DFT (PBE) predicts that Fe<sub>3</sub>CuN (Pm-3m) has an atomic volume of 10.8 Å³ per atom.
HSE06 hybrid DFT gives NaLiP<sub>2</sub>O<sub>6</sub> (C2) an atomic volume of 13.9 Å³ per atom.
DFT (PBE) gives Na<sub>4</sub>SiO<sub>4</sub> (P-1) an atomic volume of 13.2 Å³ per atom. Experimentally, Na4SiO4 (P-1) has a volume of 12.71 Å³/atom (diffraction).
r2SCAN+U gives Lu<sub>2</sub>MnCrO<sub>7</sub> (P4<sub>1</sub>) an atomic volume of 10.8 Å³ per atom.